formula  symmetry  method  bulk modulus B [GPa]  lab value
orthorhombic ZrNb₂C₃  Immm  r2SCAN meta-GGA  284  -
hexagonal Ta₄AlC₃  P6₃/mmc  r2SCAN meta-GGA  248  bulk modulus 261 GPa (high-pressure X-ray diffraction)
tetragonal CuMg₂InS₄  I4̄2m  r²SCAN+rVV10  68  -
tetragonal Y₅Sb₄  I4/m  r2SCAN meta-GGA  54  -
triclinic InV₂O₆  P1̄  r2SCAN meta-GGA  140  -
tetragonal MnGa₂S₄ (manganese thiogallate)  I4̄  r2SCAN meta-GGA  45  -
triclinic Ba₃P₂O₆  P1̄  r2SCAN meta-GGA  51  -
orthorhombic Pt₃Pb₂Se₂  Cmcm  r²SCAN+rVV10  71  -
monoclinic Sr₂BeO₃  C2/c  r2SCAN meta-GGA  86  -
cubic LiWRu₂  Fm3̄m  r2SCAN meta-GGA  239  -
alpha-copper(II) orthovanadate  -  r²SCAN+U  65  bulk modulus 52 GPa (high-pressure synchrotron X-ray diffraction)
rhombohedral CeNi(BO₃)₂  R3̄  r²SCAN+U  151  -
trigonal Sr₅Bi₂Te₂Se₆  P3̄m1  r²SCAN+rVV10  38  -
CaNi3Zn2  Cmmm  r2SCAN meta-GGA  112  -
monoclinic NbV₃O₈  P2/m  r²SCAN+U  217  -
hexagonal Ca₃Ni₇B₂  P6₃/mmc  r2SCAN meta-GGA  114  -
orthorhombic HgZn₂S₃  Fdd2  r²SCAN+rVV10  74  -
cubic Mn₁₂Fe₁₇  I4̄3m  r2SCAN meta-GGA  115  -
Ca2SbH  Cmcm  r2SCAN meta-GGA  41  -
WIr2  Pnma  r2SCAN meta-GGA  370  -
Al2SnCl8  C2/c  r²SCAN+rVV10  12  -
Na4Fe3AlO8  P1  r2SCAN meta-GGA  79  -
rhombohedral Li₃Ho₅S₈  R3̄m  r2SCAN meta-GGA  70  -
half-Heusler TiPtGe  -  r²SCAN+rVV10  172  -